{"formula": "Ba3In2O6", "sg": "I4/mmm", "case": "-2.4% biaxial strain parallel to (100)", "xc": "PBEsol0", "calculated VBM–CBM gap [eV]": 2.99, "expt.": "unstrained Ba3In2O6 (tetragonal, I4/mmm): band gap = 2.8 eV (powder)"}
{"formula": "GeSe", "case": "ultrathin sheet, at the lattice parameters of GeTe", "xc": "HSEsol", "calculated VBM–CBM gap [eV]": 1.24}
{"formula": "Mg4Se3Te", "sg": "Cm", "case": "+1.5% biaxial strain in the (001) plane", "xc": "DFT (PBE)", "calculated VBM–CBM gap [eV]": 2.19}
{"formula": "GeSiO4", "sg": "Cmmm", "case": "+1.6% biaxial strain in the (001) plane", "xc": "GW (G0W0@LDA)", "calculated VBM–CBM gap [eV]": 5.23}
{"formula": "CaCd2ZnO4", "sg": "Pm", "case": "+1.2% shear strain between [010] and [001]", "xc": "HSE06@PBE", "calculated VBM–CBM gap [eV]": 2.01}
{"formula": "Li2NbOF5", "sg": "P31", "xc": "DFT (r2SCAN)", "calculated VBM–CBM gap [eV]": 4.55}
{"formula": "Pb2HfTiO6", "sg": "P4/mmm", "xc": "DFT (PBE)", "calculated VBM–CBM gap [eV]": 1.65}
{"formula": "SiGe", "sg": "Cm", "case": "-1.2% uniaxial strain along [010]", "xc": "DFT (LDA)", "calculated VBM–CBM gap [eV]": 0.34, "expt.": "Si0.5Ge0.5 (alloy, amorphous): optical gap = 1.45 eV (film, hydrogenated a-Si,Ge:H, about 50 at.% Ge, glow discharge, Tauc plot)"}
{"formula": "WMo3S8", "sg": "Imm2", "case": "uniaxial strain ε = -1.5% along [100]", "xc": "DFT (LDA)", "calculated VBM–CBM gap [eV]": 0.74}
{"formula": "β-Li3PO4", "xc": "DFT (LDA)", "calculated VBM–CBM gap [eV]": 5.97, "expt.": "Li3PO4 (γ, Pnma): band gap = 8.0 eV (single crystal)"}
{"formula": "SiO2", "sg": "P6222", "xc": "DFT (PBEsol)", "calculated VBM–CBM gap [eV]": 5.47, "expt.": "SiO2 (quartz, P3121): band gap = 9.0 eV (approximate)"}
{"formula": "Cd3SO6", "sg": "P21/m", "xc": "mBJ", "calculated VBM–CBM gap [eV]": 2.12}
{"formula": "Ga5BAs6", "sg": "P3m1", "xc": "HSEsol", "calculated VBM–CBM gap [eV]": 0.49}
{"formula": "IrPd3", "sg": "P-6m2", "case": "pressurized to 6 GPa", "xc": "DFT (PBEsol)", "calculated VBM–CBM gap [eV]": 0.00}
{"formula": "cuprite (Cu2O)", "case": "+2.4% (111) biaxial strain, out-of-plane dimension fixed", "xc": "optB88-vdW", "calculated VBM–CBM gap [eV]": 0.40, "expt.": "unstrained Cu2O (Pn-3m): band gap = 2.17 eV (300 K, direct)"}
{"formula": "ZrTi3O8", "sg": "P2", "case": "uniaxial strain ε = -0.8% along [001]", "xc": "DFT (PBE)", "calculated VBM–CBM gap [eV]": 2.81}